Calculated properties

Within r²SCAN, ErFeC2 (#38) is found to have a volume of 11.9 Å³/atom. Within r²SCAN, Ti2Ta6W (#164) is found to have a volume of 17.5 Å³/atom. Ca2MnPtO6 (#12) was studied in r2SCAN+U, where its volume equals 11.1 Å³/atom. BaPd2In (#59) was studied in r²SCAN, where its volume equals 25.9 Å³/atom. Measurements on Zn2V2O7 (C2/m) find a volume of 12.71 Å³/atom (diffraction). Zn2V2O7 (P-1) was studied in r²SCAN, where its volume equals 12.3 Å³/atom. Ni3AuN (#47) was studied in r²SCAN, where its volume equals 11.2 Å³/atom. Within r²SCAN, PuZnPO (R-3m) is found to have a volume of 17.3 Å³/atom. Within r²SCAN, CoRhGa2 (Fm-3m) is found to have a volume of 12.8 Å³/atom. Zr6Co5Ni (#71) was studied in r²SCAN, where its volume equals 16.5 Å³/atom. Na2Ce2Cl7 (#44) was studied in r2SCAN+U, where its volume equals 24.9 Å³/atom. Sc3Ni4As4 (Pm) was studied in r²SCAN, where its volume equals 16.0 Å³/atom. Within r²SCAN, Y6BiAs3S2 (#12) is found to have a volume of 24.7 Å³/atom.